DFT results

We ran r²SCAN on CaAu3Si [I4mm, no. 107] and found that its intrinsic resistivity at 300 K is 33.9 uOhm cm.
We ran PBEsol+DMFT on TiB [Cmcm, no. 63] and found that its maximum dynamically screened moment of a d shell in the paramagnetic state is 0.121 μ_B, its largest unscreened (instantaneous) d-shell local moment is 1.573 μ_B and its ratio of the quasiparticle effective mass to the band mass is 1.142.
When Au3TaSe4 [P-43m] is calculated with LDA, the formation enthalpy is -0.27 eV per atom.
When FrCsAgGaCl6 [F-43m, no. 216] is calculated with PET-MAD-S 1.6 (machine-learned potential) (remark: without LO-TO splitting), the highest-frequency Γ mode without LO–TO splitting is 272 cm-1.
We ran PET-MAD-S 1.6 (machine-learned potential) on BaCa2PSb [P4mm, no. 99] and found that its lowest zone-center optical phonon frequency (negative if imaginary) is 54.22 cm-1.
We ran r2SCAN+rVV10 on FeOsC8O8 [C2/m, no. 12] and found that its hole effective mass (harmonic mean over directions) is 2.622 m₀, its highest Γ-point phonon frequency of the simulation cell is 2181 cm-1 and its formation energy referenced to the Ibam phases of OsC4O4 and FeC4O4 is -0.218 meV/atom.
When YAgS2 [P3m1] is calculated with rSCAN, the calculated bandgap energy is 2.48 eV.
We ran HSE06 on HfGe2 [Cmcm] and found that its volume per atom is 17.8 Å³ per atom. When HfGe2 (Cmcm) is measured, the volume is 18.03 Å³/atom (diffraction).